hybrid DFT (HSE06) predicts that TaRhCo (P63/mmc) has an electronic density of states near the Fermi level (within about 0.2 eV) of 0.689 states/eV per atom, a Voigt–Reuss–Hill shear modulus of 104.0 GPa, an aggregate Young's modulus Y (VRH) of 277.5 GPa, a single-crystal elastic constant C11 of 469.4 GPa, a single-crystal elastic constant C12 of 234.3 GPa and a single-crystal elastic constant C13 of 160.7 GPa.
OFR2 gives CGe2Si5 (P3m1) (+2.25% shear strain between [11-20] and [1-100]) an electronic density of states near the Fermi level (within about 0.2 eV) of 0.069 states/eV per atom.
hybrid DFT (HSE06) gives MgPtTe (F-43m) an electronic density of states near the Fermi level (within about 0.2 eV) of 0.112 states/eV per atom.
PBEsol+SOC gives L12 GeMn3 an electronic density of states near the Fermi level (within about 0.2 eV) of 1.197 states/eV per atom, a largest local spin magnetic moment μ_spin of 2.345 μB and a largest orbital moment magnitude on any atom of 0.017 μB. Experiment gives it an ordered moment of 0.87 μB (powder, for Mn, saturation magnetisation per Mn).
DFT (LDA) gives Mg3PtCu2 (P4/mmm) an electronic density of states near the Fermi level (within about 0.2 eV) of 0.316 states/eV per atom.
optB88-vdW predicts that NbSnS2Se2 (P-3m1) (+2.4% biaxial strain in the (0001) plane, other dimensions held) has an electronic density of states near the Fermi level (within about 0.2 eV) of 0.434 states/eV per atom.
SCAN+rVV10 gives Cu2Ge2La (I4/mmm) an electronic density of states near the Fermi level (within about 0.2 eV) of 0.270 states/eV per atom.
rev-vdW-DF2 predicts that CaAgSi3 (I4mm) has an electronic density of states near the Fermi level (within about 0.2 eV) of 0.220 states/eV per atom.
DFT (LDA) gives CSi3 (Pmn21) an electronic density of states near the Fermi level (within about 0.2 eV) of 0.101 states/eV per atom.
hybrid DFT (HSE06) gives C5Mo2Si2Ti (P3m1) (remark: doubtful: the k-mesh, or the interpolation on it, may be too coarse) an electronic density of states near the Fermi level (within about 0.2 eV) of 0.271 states/eV per atom.
hybrid DFT (HSE06) predicts that NiCu2Al (I4/mmm) has an electronic density of states near the Fermi level (within about 0.2 eV) of 0.314 states/eV per atom and an average Fermi velocity of 9.558 10⁵ m/s.
r²SCAN+D3(BJ) predicts that Hf2Se4TaTe2 (P3m1) has an electronic density of states near the Fermi level (within about 0.2 eV) of 0.348 states/eV per atom.